crystal, symmetry, functional, result, experiment
full-Heusler GaNbNi2, -, r2SCAN-L, unit-cell edge length a 5.963 angstrom, a = 5.956 Å (experimental value quoted from Waki et al.)
C15 HfCo2, Fd-3m, revPBE+D3, unit-cell edge length a 6.793 angstrom, "a = 6.896 Å (C15, 298 K)"
α-Co, "P6_3/mmc, no. 194", rev-vdW-DF2, unit-cell edge length a 2.476 angstrom; c lattice constant 4.000 angstrom, "a = 2.507, c = 4.069 Å (ε (hexagonal))"
BrLaO, "P4/nmm, no. 129", r2SCAN+D3, unit-cell edge length a 4.144 angstrom; c lattice constant 7.433 angstrom, "a = 4.14, c = 7.36 Å (PbFCl type)"
GeS3Sn, "P2_1/c, no. 14", PBE+D3, unit-cell edge length a 7.184 angstrom; cell parameter along the b axis 10.019 angstrom; c lattice constant 6.871 angstrom; unit cell parameter beta 105.17 deg, "b = 10.22, c = 6.873 Å (on the paper's own axes)"
carlinite (STl2), -, r2SCANh, unit-cell edge length a 12.301 angstrom; c lattice constant 18.998 angstrom, "a = 12.2, c = 18.17 Å (distorted anti-CdI2 type, synthetic)"
berthierite (FeS4Sb2), "Pnma, no. 62", PBEsol, unit-cell edge length a 11.008 angstrom; cell parameter along the b axis 3.590 angstrom; c lattice constant 13.402 angstrom, "a = 11.401, b = 3.758, c = 14.148 Å (diffraction, on the paper's own axes)"
Ba2BiInSe5, Cmc21, BLYP, unit-cell edge length a 4.445 angstrom; cell parameter along the b axis 19.976 angstrom; c lattice constant 13.746 angstrom, "a = 4.328, b = 19.117, c = 13.181 Å (293 K, diffraction, on the paper's own axes)"
Ni12P7Yb2, "P-6, no. 174", revPBE+D3, unit-cell edge length a 8.911 angstrom; c lattice constant 3.565 angstrom, "a = 9.051, c = 3.658 Å (diffraction)"
CoFe2Ga, "F-43m, no. 216", r2SCAN+D3, unit-cell edge length a 5.700 angstrom, -
reedmergnerite (BNaO8Si3), -, optB88-vdW, unit-cell edge length a 6.848 angstrom; cell parameter along the b axis 7.210 angstrom; c lattice constant 7.474 angstrom; α 115.65 deg; unit cell parameter beta 100.66 deg; γ 106.85 deg, "a = 7.839, b = 12.373, c = 6.807 Å (triclinic feldspar, B ordered in T1o, single crystal, 300 K, C-1 setting, single-crystal X-ray diffraction, on the paper's own axes)"
Co2Al5, P63/mmc, RPBE, unit-cell edge length a 7.729 angstrom; c lattice constant 7.643 angstrom, "a = 7.671, c = 7.62 Å (hexagonal)"
chalcopyrite CuGaSe2, -, r2SCAN+D3, unit-cell edge length a 5.577 angstrom; c lattice constant 11.036 angstrom, "a = 5.618, c = 11.01 Å (chalcopyrite, 298 K)"
brucite (H2MgO2), -, MS2, unit-cell edge length a 3.143 angstrom; c lattice constant 4.678 angstrom, "a = 3.147, c = 4.769 Å (brucite)"
Fe12O19Pb, "P6_3/mmc, no. 194", HSEsol, unit-cell edge length a 5.836 angstrom; c lattice constant 22.809 angstrom, "a = 5.889, c = 23.07 Å"
NaCl-type AsDy, -, revPBE, unit-cell edge length a 5.857 angstrom, a = 5.789 Å (NaCl structure)